Simulation summary

When HfSnSe$_{2}$Te$_{2}$ (Pm, no. 6) is calculated with rev-vdW-DF2, the near-Fermi-level density of states (DOS, window half-width ≈ 0.4 eV) is 0.365 states/eV per atom.

When HfZrTi6Mn4 (I4/mmm) is calculated with r2SCAN+rVV10+SOC (remark: doubtful: the average over energy may be far from the value at the Fermi level itself, and can even change the other way), the near-Fermi-level density of states (DOS, window half-width ≈ 0.4 eV) is 1.106 states/eV per atom.

When SnAsSe$_{2}$ (P2$_{1}$/m, no. 11) (in the unit cell of SnSbSe$_{2}$) is calculated with OFR2, the near-Fermi-level density of states (DOS, window half-width ≈ 0.2 eV) is 0.240 states/eV per atom.

We ran HSEsol on Mg$_{3}$Pd$_{4}$Pb$_{2}$ (P$\bar{3}$m1, no. 164) and found that its near-Fermi-level density of states (DOS, window half-width ≈ 0.2 eV) is 0.235 states/eV per atom.

When Zr$_{3}$Rh (Pm$\bar{3}$n, no. 223) is calculated with MS-B86bl, the volume per atom is 19.9 Å3/atom.

We ran HSE06 hybrid DFT on VCo$_{3}$ (P6$_{3}$/mmc, no. 194) (biaxially strained by +1.5% in the (0001) plane) and found that its near-Fermi-level density of states (DOS, window half-width ≈ 0.4 eV) is 0.348 states/eV per atom.

We ran DFT-LDA on F (elemental fluorine) (Cmce, no. 64) (remark: doubtful) and found that its hole eff. mass (directional harmonic avg.) is 7.468 m_0.

When Zn$_{2}$Cd$_{3}$SeTe$_{4}$ (Cm, no. 8) is calculated with PET-MAD-S 1.6 (machine-learned potential) (remark: without LO-TO splitting), the ω$_{max}$(Γ) is 196 1/cm.

We ran CHGNet 0.3.0 (machine-learned potential) on LuScSi (I4/mmm, no. 139) (biaxially strained by -1% in the (001) plane) and found that its volume per atom is 21.7 Å3/atom.

When Ti4N5 (I4/m) (+5.4% shear strain between [110] and [001]) is calculated with r2SCAN meta-GGA, the mean NN distance is 2.040 angstrom, the shortest N nearest-neighbour distance is 2.039 angstrom and the largest N–ligand distance in the first coordination shell is 2.214 angstrom.

We ran rVV10 on C$_{6}$H$_{2}$B$_{2}$Cl$_{2}$O$_{4}$ (P$\bar{1}$, no. 2) (at p = 6 GPa) and found that its electron effective mass m* is 1.18 m_0.

We ran DFT (PBEsol) on SrCaB$_{4}$C$_{4}$ (P4/nbm, no. 125) and found that its maximum zone-centre phonon frequency ω$_{max}$ of the modelled cell is 1286 1/cm, its relative energy vs. I422 ordering is -12.27 meV per atom and its hole eff. mass (directional harmonic avg.) is 0.512 m_0.

When BaVS$_{2}$H (P4/mmm, no. 123) is calculated with PBEsol+DMFT, the calculated band gap E$_{g}$ is 0.00 eV.

We ran HISS on La8Pt2Se2TeS3 (C2/m) (-2.25% biaxial strain in the (100) plane) and found that its calculated band gap E$_{g}$ is 0.00 eV.

We ran rVV10 on C8H6BrN3O2 (P-1) and found that its lowest Γ-point phonon frequency excluding acoustic modes (imaginary reported as negative) is 43.06 1/cm.

When Ba$_{3}$MgTa$_{2}$Se$_{9}$ (P$\bar{3}$m1, no. 164) is calculated with WC (remark: doubtful: it includes the strain energy of another functional's geometry), the E$_{form}$ is -1.35 eV per atom.

When ordered GaTe$_{0.5}$Se$_{0.5}$ (Ima2, no. 46) (biaxially strained by +1.5% in the (001) plane) is calculated with evGW0@r2SCAN, the calculated band gap E$_{g}$ is 0.71 eV. Experimentally, GaTe0.5Se0.5 (alloy, monoclinic, C2/m) has a band gap of 1.8 eV (nanostructure, photoluminescence).

When RhCo$_{7}$ (P$\bar{6}$m2, no. 187) is calculated with HISS, the calculated band gap E$_{g}$ is 0.00 eV.

We ran PBEsol+D3(BJ) on Au4Ag2Cd3 (C2/m) (-0.8% biaxial strain in the (010) plane) and found that its near-Fermi-level density of states (DOS, window half-width ≈ 0.2 eV) is 0.309 states/eV per atom.

We ran MS0 on ordered Sn$_{0.5}$Ge$_{1.5}$Pb$_{3}$ (Imm2, no. 44) and found that its near-Fermi-level density of states (DOS, window half-width ≈ 0.2 eV) is 0.202 states/eV per atom.

We ran revTPSS on Fe3Pd (Immm) and found that its E$_{form}$ is 0.05 eV per atom.

We ran SCAN on Pt2Au3 (R-3m) (at 8 GPa) and found that its near-Fermi-level density of states (DOS, window half-width ≈ 0.2 eV) is 0.425 states/eV per atom.

We ran r2SCAN+rVV10 on P$_{4}$Se$_{2}$S$_{3}$ (C2/c, no. 15) and found that its electron effective mass m* is 0.52 m_0.

When Pb2Se3 (R-3c) is calculated with vdW-DF-C09, the near-Fermi-level density of states (DOS, window half-width ≈ 0.2 eV) is 0.987 states/eV per atom.

When UCd$_{2}$O$_{5}$ (C2/c, no. 15) (biaxially strained by +2% in the (001) plane) is calculated with r2SCAN meta-GGA, the length of lattice vector a is 11.88 angstrom, the length of lattice vector c is 7.920 angstrom, the volumetric mass density is 7.636 g/cm³, the mean NN distance is 2.092 angstrom, the shortest Cd nearest-neighbour distance is 2.186 angstrom and the perpendicular strain ε$_{⊥}$ along the (001) normal is -3.127 %.

When PtS (platinum monosulfide) (P4$_{2}$/mmc, no. 131) (biaxially strained by +0.75% in the (001) plane) is calculated with DFT (PBEsol) (remark: without LO-TO splitting), the ω$_{max}$(Γ) is 476 1/cm.

When MgZn$_{5}$Te$_{6}$ (P3m1, no. 156) is calculated with DFT (PBEsol), the lowest Γ-point phonon frequency excluding acoustic modes (imaginary reported as negative) is 27.56 1/cm.

When MgIn2SnO6 (P-6m2) is calculated with r2SCAN meta-GGA, the calculated direct band gap is 0.639 eV.

We ran rVV10 on AsS (arsenic(II) sulfide) (C2/m, no. 12) and found that its volume per atom is 24.3 Å3/atom. As measured, AsS (P21/c) has a volume of 24.92 Å³/atom (293 K, diffraction).

We ran rMS-RPBEl on AlSnTe$_{3}$ (P$\bar{3}$1m, no. 162) (in the unit cell of AlGeTe$_{3}$) and found that its calculated direct band gap is 0.753 eV.

We ran HSE06 hybrid DFT on Mg$_{3}$CdBeSeTe$_{4}$ (Cm, no. 8) and found that its calculated band gap E$_{g}$ is 2.34 eV.

When Sr$_{2}$Sc$_{2}$O$_{5}$ (P4/mmm, no. 123) is calculated with DD-RSH-CAM, the calculated direct band gap is 4.732 eV and the median photon energy of the optical transitions is 11.10 eV.